[r2SCAN] LaGaOSe₂ in #29, at T = 600 K: phonon thermal conductivity = 2.0 W/m·K, isotopically pure lattice thermal conductivity = 2.0 W/m·K, lattice thermal conductivity at a grain size of 100 nm = 1.6 W/m·K, phonon thermal diffusivity Dph = 1.1 mm²/s, constant-volume volumetric heat capacity ρc_v = 1.84 MJ/(m³ K), anharmonic linewidth/frequency (heat-capacity-weighted, %) = 3.7
[r2SCAN+rVV10] barium palladium phosphide Ba₄PdP₂ in #122, at T = 300 K: lattice thermal conductivity κL in the a direction = 1.2 W/m·K, κ_lat (b axis) = 1.2 W/m·K, phonon thermal conductivity parallel to c = 1.4 W/m·K
[r2SCAN] BaSi₇N₁₀ in #7, at T = 600 K: lattice thermal conductivity κL in the a direction = 3.3 W/m·K, κ_lat (b axis) = 3.4 W/m·K, phonon thermal conductivity parallel to c = 5.5 W/m·K
[r2SCAN] sodium calcium indium phosphide Na₃Ca₃InP₄ in #186, at T = 300 K: phonon thermal conductivity = 1.1 W/m·K, isotopically pure lattice thermal conductivity = 1.1 W/m·K, lattice thermal conductivity at a grain size of 100 nm = 0.91 W/m·K, phonon thermal diffusivity Dph = 0.69 mm²/s, constant-volume volumetric heat capacity ρc_v = 1.58 MJ/(m³ K), anharmonic linewidth/frequency (heat-capacity-weighted, %) = 4.8
[r2SCAN+U] magnesium manganese oxide Mg₂Mn₃O₈ in #12, at T = 300 K: phonon thermal conductivity = 18 W/m·K, isotopically pure lattice thermal conductivity = 18 W/m·K, lattice thermal conductivity at a grain size of 100 nm = 11 W/m·K, phonon thermal diffusivity Dph = 6.3 mm²/s, constant-volume volumetric heat capacity ρc_v = 2.89 MJ/(m³ K), anharmonic linewidth/frequency (heat-capacity-weighted, %) = 1.1
[r2SCAN] lanthanum aluminum oxide La₄Al₂O₉ in #14, at T = 600 K: phonon thermal conductivity = 1.4 W/m·K, isotopically pure lattice thermal conductivity = 1.4 W/m·K, lattice thermal conductivity at a grain size of 100 nm = 1.3 W/m·K, phonon thermal diffusivity Dph = 0.59 mm²/s, constant-volume volumetric heat capacity ρc_v = 2.43 MJ/(m³ K), anharmonic linewidth/frequency (heat-capacity-weighted, %) = 7.0
[r2SCAN+rVV10] cadmium beryllium telluride CdBe₄Te₅ in #119, at T = 600 K: phonon thermal conductivity = 4.9 W/m·K, isotopically pure lattice thermal conductivity = 5.1 W/m·K, lattice thermal conductivity at a grain size of 100 nm = 3.4 W/m·K, phonon thermal diffusivity Dph = 3.0 mm²/s, constant-volume volumetric heat capacity ρc_v = 1.62 MJ/(m³ K), anharmonic linewidth/frequency (heat-capacity-weighted, %) = 1.7
[r2SCAN+rVV10] GeSb2Te4 in R3m, at 300 K: phonon thermal conductivity = 1.3 W/m·K, isotopically pure lattice thermal conductivity = 1.4 W/m·K, lattice thermal conductivity at a grain size of 100 nm = 1.1 W/m·K, phonon thermal diffusivity Dph = 1.0 mm²/s, constant-volume volumetric heat capacity ρc_v = 1.30 MJ/(m³ K), anharmonic linewidth/frequency (heat-capacity-weighted, %) = 2.8; vs measured: GeSb2Te4 (alloy, R-3m): thermal conductivity = 1.4 W/(m K) (in the basal plane, 300 K, less the electrons' part, total conductivity less Wiedemann-Franz electronic part)
[r2SCAN+U] TiNb3O6 in R-3, at 300 K: lattice thermal conductivity κL in the a direction = 12 W/m·K, κ_lat (b axis) = 12 W/m·K, phonon thermal conductivity parallel to c = 14 W/m·K
[r2SCAN] Cu2HfTe2Se in C2/m, at 600 K: lattice thermal conductivity κL in the a direction = 1.0 W/m·K, κ_lat (b axis) = 1.8 W/m·K, phonon thermal conductivity parallel to c = 0.79 W/m·K
[r2SCAN+rVV10] strontium manganese germanide SrMnGe in #129, at T = 300 K: phonon thermal conductivity = 6.5 W/m·K, isotopically pure lattice thermal conductivity = 6.7 W/m·K, lattice thermal conductivity at a grain size of 100 nm = 4.7 W/m·K, phonon thermal diffusivity Dph = 3.9 mm²/s, constant-volume volumetric heat capacity ρc_v = 1.68 MJ/(m³ K), anharmonic linewidth/frequency (heat-capacity-weighted, %) = 0.75
[r2SCAN+U] cobalt niobium oxide CoNbO₄ in #12, at T = 300 K: lattice thermal conductivity κL in the a direction = 24 W/m·K, κ_lat (b axis) = 33 W/m·K, phonon thermal conductivity parallel to c = 24 W/m·K
[r2SCAN] Ba3ZrSn2O9 in P-3m1, at 600 K: phonon thermal conductivity = 3.6 W/m·K, isotopically pure lattice thermal conductivity = 3.7 W/m·K, lattice thermal conductivity at a grain size of 100 nm = 3.0 W/m·K, phonon thermal diffusivity Dph = 1.3 mm²/s, constant-volume volumetric heat capacity ρc_v = 2.73 MJ/(m³ K), anharmonic linewidth/frequency (heat-capacity-weighted, %) = 4.7
[r2SCAN] MgZnSi₂P₄ in #82, at T = 300 K: phonon thermal conductivity = 19 W/m·K, isotopically pure lattice thermal conductivity = 20 W/m·K, lattice thermal conductivity at a grain size of 100 nm = 6.8 W/m·K, phonon thermal diffusivity Dph = 11 mm²/s, constant-volume volumetric heat capacity ρc_v = 1.73 MJ/(m³ K), anharmonic linewidth/frequency (heat-capacity-weighted, %) = 0.70
[r2SCAN] Sm₃(BO₃)S₃ in #2, at T = 600 K: phonon thermal conductivity = 1.7 W/m·K, isotopically pure lattice thermal conductivity = 1.7 W/m·K, lattice thermal conductivity at a grain size of 100 nm = 1.3 W/m·K, phonon thermal diffusivity Dph = 0.76 mm²/s, constant-volume volumetric heat capacity ρc_v = 2.19 MJ/(m³ K), anharmonic linewidth/frequency (heat-capacity-weighted, %) = 4.8
[r2SCAN+rVV10] calcium aluminum telluride CaAl₄Te₇ in #31, at T = 300 K: lattice thermal conductivity κL in the a direction = 1.0 W/m·K, κ_lat (b axis) = 1.8 W/m·K, phonon thermal conductivity parallel to c = 1.9 W/m·K